When a (110)-oriented surface of SiCO4 (space group C2221) (4.4 Å film) is calculated with PBE+D3(BJ), the electron affinity is 1.7 eV.
We ran PBEsol on a freestanding sheet of AlCl3 (aluminum chloride) (under +1% of biaxial strain in its plane) and found that its electron affinity is 2.3 eV.
When a (0001) film of Si3N4 (about 7 Å thick) is calculated with HSE06@PBE, the electron affinity is 3.4 eV.
We ran LDA on a sheet of alpha-GeSe (space group Pnma) (1 layer) and found that its electron affinity is 3.6 eV. Measurements on GeSe (Pnma) find an electron affinity of 4.27 eV (ionisation energy less the band gap).
We ran SCAN on a freestanding sheet of MoW2S6 (molybdenum tungsten sulfide) (space group Cm) (1 layer) and found that its electron affinity is 4.2 eV.
When a (010)-oriented surface of beta-PtI2 (12.8 Å film) is calculated with r2SCAN, the electron affinity is 5.1 eV.
We ran LDA on a (0001)-oriented surface of α-quartz GeO2 (space group P3121) (9.6 Å film) and found that its electron affinity is 5.1 eV.
When a neutral vacancy on the tellurium sublattice (next to 3 Bi and 3 Ge) in a sheet of GeBiSbTe4 (28-atom cell) is calculated with PBE (remark: doubtful), the electron affinity is 4.3 eV.
We ran r2SCAN on the (11-20) surface of CdZnS2 (space group R3m) (11.8 Å film) and found that its electron affinity is 3.9 eV.
We ran r2SCAN on a sheet of ZrSSe and found that its electron affinity is 5.3 eV.
When a freestanding sheet of ordered In0.5Ga0.5Se (space group P63mc) (2 layers) is calculated with PBE+D3(BJ) (remark: doubtful), the electron affinity is 4.7 eV.
We ran LDA on a (11-20)-oriented surface of ordered Sn0.25Si0.25Ge0.5 (space group P3m1) (8.2 Å film, hydrogen-capped) and found that its electron affinity is 3.6 eV.
When a (100)-oriented surface of ZrO2 (zirconium oxide) (space group P42/nmc) (5.4 Å film) is calculated with vdW-DF, the electron affinity is 2.6 eV. Experimentally, ZrO2 (phase not stated) has an electron affinity of 2.4 eV.
We ran r2SCAN+D3(BJ) on a freestanding sheet of Hf2TiS6 (hafnium titanium sulfide) (space group C2/m) (1 layer) and found that its electron affinity is 5.6 eV.
When a freestanding sheet of ordered W0.5Mo0.5Se2 (space group C2/m) (2 layers) is calculated with r2SCAN+D3(BJ), the electron affinity is 3.9 eV.
We ran LDA on a (100)-oriented surface of ordered ZnS0.6Se0.4 (space group C2) (17.3 Å film) and found that its electron affinity is 4.5 eV.
When a (11-20)-oriented surface of Al2NP (space group P3m1) (5.2 Å film) is calculated with HSE06, the electron affinity is 3.6 eV.
We ran HSE06@PBE on a slab cut parallel to the (10-10) plane of ZnO (zinc oxide) (about 14 Å thick, with Cd for the outermost Zn) and found that its electron affinity is 4.4 eV.
When the (110) surface of cubic K3Sb (space group Fm-3m) (5.9 Å film) is calculated with HSE06@PBE, the electron affinity is 1.9 eV. Measurements on K3Sb (cubic, Fm-3m) find an electron affinity of 0.9 eV (p-type).
When a (110)-oriented surface of cubic double perovskite NbYBa2O6 (11.9 Å film) is calculated with PBEsol, the electron affinity is 2.7 eV.
When a freestanding sheet of PbI2 (lead iodide) (space group Cmce) (3 layers) is calculated with HSE06@PBE, the electron affinity is 3.6 eV.
We ran PBEsol on the (110) surface of CdSe (space group Fm-3m) (4.0 Å film) and found that its electron affinity is 4.3 eV. Measurements on CdSe (P63mc) find an electron affinity of 4.95 eV (approximate value).
We ran HSE06@PBE on a (111)-oriented surface of cubic diamond (C) (6.2 Å film, hydrogen-capped) and found that its electron affinity is 0.7 eV.
When the (11-20) surface of Mg4S2SeTe (space group P3m1) (6.3 Å film) is calculated with HSE06, the electron affinity is 2.8 eV.